With optB88-vdW, we obtain for a hafnium atom occupying a tantalum lattice site in YTaGe (No. 139) (1 out of 10) (remark: doubtful: it includes the strain energy of another functional's geometry) an energy of substitution of -0.28 eV. With HSE06, we obtain for the (001) surface of Cr4SnS8 (F-43m) (15.0 Å film) (remark: doubtful: it includes the strain energy of another functional's geometry) a surface energy σ of 0.29 J/m^2. With HSE03, we obtain for a neutral missing manganese atom in a sheet of MnSbTe (36-site supercell) a total magnetic moment per cell of 34.82 μB and a maximum local spin moment of 3.726 μB. Calculations on a neutral sodium-on-tin antisite defect (3-fold site) in ordered K$_{0.5}$Na$_{0.5}$SnCl$_3$ (No. 146) (30-site supercell) with LDA (remark: doubtful: the moment doesn't fit the electron count, so bands are partly filled on this k-mesh) yield a total magnetic moment per cell of 0.556 μB and a maximum local spin moment of 0.165 μB. With r²SCAN, we obtain for the (010) surface of LaSbP2 (Cm) (11.9 Å film) (remark: doubtful: the cells may differ in a second way, such as a distortion that only some of them made, so their differences needn't come from the stated change) a minimum nearest-neighbour distance of 2.387 angstrom. With r²SCAN, we obtain for a neutral missing silicon atom in Zr$_3$TaSi$_2$ (No. 42) (36-site supercell) a mean outward relaxation of the nearest neighbours around the defect of -0.011 angstrom and a maximum host-atom displacement of 0.069 angstrom. With HISS, we obtain for the (11$\bar{2}$0) LaCo$_2$ surface (No. 191) (9.7-Å-thick slab) (remark: doubtful: the cells may be in different spin or electronic states, so their differences needn't come from the stated change) a DOS within ~0.2 eV of E$_F$ of 0.382 states/eV per atom, a near-E$_F$ spin polarization of -23.66 % and a maximum local spin moment of 1.934 μB. Calculations on a two-dimensional crystal of MnTa$_2$S$_6$ (No. 12) (1 monolayer) with HSEsol yield a maximum local spin moment of 2.175 μB. With r2SCAN+rVV10, we obtain for the (110) surface of Zr2Ni2GeSb (I-42d) (4.2 Å film) a surface energy σ of 1.91 J/m^2. Calculations on YCoSb$_2$ (No. 129) with LDA yield a net spin moment of 0.21 Bohr magnetons per atom. With HSE06, we obtain for Ac4Cu4O4SeS3 (I4mm) a formation enthalpy of -2.20 eV per atom. Calculations on the (11-20) surface of BaGa (P63/mmc) (8.4 Å film) with r²SCAN (remark: doubtful) yield a DOS within ~0.2 eV of E$_F$ of 1.075 states/eV per atom. Calculations on the (110) IrIn$_2$ surface (No. 225) (8.9-Å-thick slab) with optB88-vdW yield a vacuum work function of 4.56 eV. With mBEEF, we obtain for a neutral missing hafnium atom (12-fold site) in Hf$_4$RhAu (No. 123) (24-site supercell) a DOS within ~0.4 eV of E$_F$ of 0.797 states/eV per atom. With rVV10, we obtain for a neutral missing selenium atom (site 1 of 4) in ordered PtS$_{0.75}$SeTe$_{0.25}$ (No. 8) (relative to the pure elements, supercell of 24 atoms) (remark: doubtful: it relaxed to a cell whose proportions differ from the given one's by over 8%) an E$_{form}$ of 1.34 eV. With HSE06, we obtain for BaPdCl$_4$ (No. 60) a volume of 28.1 Å3/atom. In experiments on it, the volume is 27.02 Å³/atom (diffraction). Calculations on C substituting for N in GaAlNP (Pmc21) (1 in 8) with WC yield a calculated E$_{LUMO}$ − E$_{HOMO}$ of 0.000 eV. Calculations on CuZrP$_2$ (No. 129) with BLYP (remark: doubtful: it includes the strain energy of another functional's geometry) yield a formation enthalpy of -0.61 eV per atom. With HSE12, we obtain for the (11$\bar{2}$0) ordered Rb$_{0.5}$K$_{0.5}$ZnP surface (No. 164) (4.0-Å-thick slab) a calculated band gap E$_g$ of 2.23 eV. Calculations on an aluminum atom occupying a selenium lattice site in BiSeO$_3$Cl (No. 19) (1 out of 4) with PBEsol (remark: doubtful) yield a total magnetic moment per cell of 0.220 μB and a maximum local spin moment of 0.043 μB. Calculations on CsAsH (No. 12) with PBEsol yield a directionally averaged hole effective mass (harmonic mean) of 0.463 m_0, a G$_{VRH}$ of 6.54 GPa, a polycrystalline Young's modulus (Hill) of 16.45 GPa, an isotropic Poisson ratio (VRH) of 0.257 and a polycrystalline longitudinal elastic wave velocity v$_l$ of 2.177 km s⁻¹. With r²SCAN, we obtain for a neutral Mg vacancy in BaMg2PtSi (I4mm) (25-atom cell) a mean outward relaxation of the nearest neighbours around the defect of 0.126 angstrom and a maximum host-atom displacement of 0.214 angstrom. With MS0, we obtain for a two-dimensional crystal of ordered W$_{0.8}$Mo$_{0.2}$S$_{1.2}$Te$_{0.8}$ (No. 8) (1 monolayer) (remark: doubtful) an ionization potential (IP) of 4.97 eV. With HSE12s, we obtain for the (010) facet of Fe$_3$B (triiron boride) (No. 62) (16.3-Å-thick slab) (remark: doubtful: it includes the strain energy of another functional's geometry) a surface energy σ of 2.00 J/m^2. Calculations on the (101) Hf$_5$Co$_4$Pd surface (No. 123) (9.2-Å-thick slab) with PBEsol+SOC yield a vacuum work function of 4.18 eV. Calculations on a neutral missing silicon atom (site 8 of 8) in Si$_2$CGe (No. 6) (32-site supercell) with r²SCAN yield a maximum host-atom displacement of 1.940 angstrom. With r²SCAN, we obtain for a neutral missing sulfur atom in kononovite (NaMgSO$_4$F) (32-site supercell) a total magnetic moment per cell of 6 μB, a maximum local spin moment of 1.295 μB and a median optical transition energy E$_{med}$ of 10.54 eV. With HSE06, we obtain for Sc5Ni2Sn (Fmmm) a DOS within ~0.4 eV of E$_F$ of 0.812 states/eV per atom. Calculations on Ba5Mg (P4/mmm) with PBEsol (remark: without LO-TO splitting) yield a highest phonon wavenumber at q = 0 (without LO–TO splitting) of 160 cm-1. Calculations on a neutral missing cesium atom (14-fold site) in ordered CsSrAs$_{0.5}$Sb$_{0.5}$ (No. 99) (24-site supercell) with LDA (remark: doubtful: the moment doesn't fit the electron count, so bands are partly filled on this k-mesh) yield a total magnetic moment per cell of 0.632 μB and a maximum local spin moment of 0.113 μB. Calculations on the (110) facet of AgBO$_2$ (silver metaborate) (No. 122) (8.2-Å-thick slab) with TASK yield an ionization potential (IP) of 5.52 eV. Calculations on Y3ScGe8 (C222) with PBEsol yield a volume of 20.7 Å3/atom.